Calculations on a two-dimensional structure of NbWTe4 in Cm (1-layer) with LDA (remark: doubtful: it includes the strain energy of another functional's geometry) yield a formation energy from the elements of -0.19 eV per atom. Calculations on WMoS2Se2 in P-6m2 with rev-vdW-DF2 yield a calculated widest band gap in the vicinity of the Fermi level of 0.593 eV and a calculated highest occupied to lowest unoccupied eigenvalue gap of 0.593 eV. Experiment gives WMoS2Se2 (alloy, P63/mmc) an optical gap of 1.74 eV (nanostructure, UV-Vis absorbance). Calculations on the (010) face of Nb2WVO8 in Cmm2 (6.8 Å thick film) with r²SCAN (remark: not the ground state) yield a net spin moment of 0.25 μB per atom. With PBE, we obtain for the (11-20) surface of TiAl in P-6m2 (7.2 Å film) an avg. NN distance rNN of 2.752 Å, a film thickness t from the outermost nuclear positions of 5.569 Å and a shortest interatomic distance of 2.711 Å.